compound  symmetry  system  observed  method  remark  result
Co2AuSn  P4/mmm  -1% biaxial strain in the (100) plane  -  LDA (VWN)  -  density of states within about 0.2 eV of the Fermi level 0.911 states/eV per atom; mean Fermi velocity 1.920 10⁵ m/s; spin polarisation near the Fermi level -62.79 %; largest spin moment on one atom 0.620 μB
MgScPt4Si2 (magnesium scandium platinum silicide)  Amm2, orthorhombic  -  -  DFT-PBEsol  -  density of states within about 0.2 eV of the Fermi level 0.299 states/eV per atom
Ti4NiAl5 intermetallic  P4/mmm, tetragonal  -  -  DFT-PBEsol  -  density of states within about 0.2 eV of the Fermi level 0.730 states/eV per atom; shear modulus (Hill average) 74.64 GPa; Young's modulus (Hill average) 187.3 GPa; elastic constant C11 211.2 GPa; elastic constant C12 70.78 GPa; elastic constant C13 101.3 GPa
Cu2ZnGaTe4 (copper zinc gallium telluride)  I-4, tetragonal  +1% axial strain in the [100] direction  -  DFT-HSE06  -  density of states within about 0.2 eV of the Fermi level 0.411 states/eV per atom; energy relative to the unstrained cell 0.370 meV/atom; uniaxial stress, positive in tension 0.485 GPa
YRu3AlAs  P-6m2  -  -  vdW-DF-C09  doubtful  density of states within about 0.2 eV of the Fermi level 0.891 states/eV per atom
Fe4Ti3Si (iron titanium silicide)  Im-3m, cubic  P = 15 GPa  -  mBEEF  -  density of states within about 0.2 eV of the Fermi level 0.098 states/eV per atom
NbV3  P4/nmm  -  -  DFT (LDA)  -  density of states within about 0.2 eV of the Fermi level 1.496 states/eV per atom
Sc2Si3  Immm  -  -  DFT-r2SCAN  -  density of states within about 0.2 eV of the Fermi level 0.232 states/eV per atom
Cu2TeSe6  P-31m, trigonal  -  -  DFT-r2SCAN  doubtful  density of states within about 0.2 eV of the Fermi level 0.599 states/eV per atom
SnHgNa2S2Te2  Fmm2, orthorhombic  ε = +1.5% along [001], all other strain components zero  -  DFT-PBEsol  -  density of states within about 0.2 eV of the Fermi level 0.100 states/eV per atom; energy relative to the unstrained cell 0.712 meV/atom; uniaxial stress, positive in tension 0.563 GPa
CsCoCl3 (cesium cobalt chloride)  P63/mmc, hexagonal  -  ordered moment = 3.11 μB (for Co, extrapolated to 0 K, by neutron diffraction, on a single crystal)  DFT-PBEsol  -  density of states within about 0.2 eV of the Fermi level 0.867 states/eV per atom; spin polarisation near the Fermi level -98.33 %; largest spin moment on one atom 2.405 μB
Mn3FeAl4  P4/mmm  -  -  TASK  -  density of states within about 0.2 eV of the Fermi level 0.644 states/eV per atom; spin polarisation near the Fermi level -57.12 %; largest spin moment on one atom 3.316 μB
Zr3Sn  Cmcm  -  -  optPBE-vdW  -  density of states within about 0.2 eV of the Fermi level 0.795 states/eV per atom
PtMo2Se2Te4  P-6m2  +2% biaxial strain in the (0001) plane  -  HSE12  -  density of states within about 0.2 eV of the Fermi level 0.186 states/eV per atom
Zr2Ti2Au intermetallic  Cmmm, orthorhombic  -  -  DFT-HSE06  -  density of states within about 0.2 eV of the Fermi level 0.736 states/eV per atom
W2TaS4Se2  P3m1, trigonal  -  -  rev-vdW-DF2  -  density of states within about 0.2 eV of the Fermi level 0.321 states/eV per atom